With PBEsol, we obtain for a Co_Cr center in chromium gallium carbide MAX phase (space group P63/mmc) (site fraction 1/16) a lattice parameter a of 2.836 Å, a c lattice constant of 12.35 Å, a mean distance between the dopant and its 3 nearest neighbours of 1.932 Å and a per-atom volume change ΔV/V0 of 0.069 %.

Calculations on Li2YScSe4 (space group P2/m) with r2SCAN yield a lattice parameter a of 6.839 Å, a lattice constant b of 3.964 Å and a c lattice constant of 6.865 Å.

With r2SCAN, we obtain for Cu12As4PS15 (space group Cm) a lattice parameter a of 12.28 Å, a lattice constant b of 14.72 Å and a c lattice constant of 8.868 Å.

Calculations on Cd5HgSe6 (space group P31m) with PBEsol yield a lattice parameter a of 7.471 Å and a c lattice constant of 7.046 Å.

With r2SCAN, we obtain for K2Mo3As3 (space group P-6m2) a lattice parameter a of 10.18 Å and a c lattice constant of 4.435 Å.

Calculations on Mo3IrPt2 (space group P2/m) with r2SCAN yield a lattice parameter a of 4.901 Å, a lattice constant b of 2.743 Å, a c lattice constant of 13.37 Å, a mass density of 16.08 g/cm3, an average nearest-neighbor distance of 2.717 Å and a conventional unit cell angle β of 90.05 degrees.

With r2SCAN, we obtain for VMo3Ga2C2 (space group P3m1) a lattice parameter a of 3.017 Å and a c lattice constant of 13.04 Å.

Calculations on CsBiSe2 (space group R-3m) with HSE06 yield a lattice parameter a of 4.337 Å and a c lattice constant of 25.12 Å.

With r2SCAN, we obtain for Ti4MoCu3 (space group P4/mmm) a lattice parameter a of 3.134 Å and a c lattice constant of 12.02 Å.

Experiment gives Y2Au (Pnma) a = 7.115, b = 4.933, c = 8.908 Å (293 K, diffraction, on the paper's own axes). Calculations on Y2Au (space group Pnma) with r2SCAN yield a lattice parameter a of 7.141 Å, a lattice constant b of 4.978 Å, a c lattice constant of 8.926 Å, a mass density of 7.846 g/cm3, an average nearest-neighbor distance of 2.895 Å and a minimum nearest-neighbour distance of 2.882 Å.

With r2SCAN, we obtain for Co3Ag2Cu2 (space group R3m) a lattice parameter a of 2.634 Å and a c lattice constant of 45.52 Å.

With r2SCAN, we obtain for Ga3Al4As7 (space group Imm2) a lattice parameter a of 4.015 Å, a lattice constant b of 28.08 Å and a c lattice constant of 5.670 Å.